DFT results

SnGe4Si (#44) (+1% (001) biaxial strain) was studied in SevenNet-l3i5 (machine-learned potential), where its volume equals 25 Å³ per atom. Within SevenNet-l3i5 (machine-learned potential), ordered InP0.5Sb0.5 (#160) (+1.2% strain applied along the [1-100] axis) is found to have a volume of 32 Å³ per atom. Within CHGNet 0.3.0 (machine-learned potential), CdZnSiO4 (Pmc21) is found to have a volume of 10 Å³ per atom. calcium rhenium chromium oxide (Ca2ReCrO6) (#225) was studied in PBE+U, where its volume equals 12 Å³ per atom. hexagonal-diamond Ge (P63/mmc) was studied in Tersoff (force field), where its volume equals 23 Å³ per atom. When Ge (Fd-3m) is measured, the volume is 22.64 Å³/atom (298 K, diffraction). Within PBEsol, ordered Zr0.5Ti0.5O2 (#119) (-0.5% strain applied along the [110] axis) is found to have a volume of 13 Å³ per atom. Within PBE, Ti4Co5Ni (P4/mmm) (+0.8% uniaxial strain along [100]) is found to have a volume of 13 Å³ per atom. Within PET-OMat-S (machine-learned potential), GeSiN2O (Cm) (-0.5% biaxial strain in the (001) plane) is found to have a volume of 13 Å³ per atom.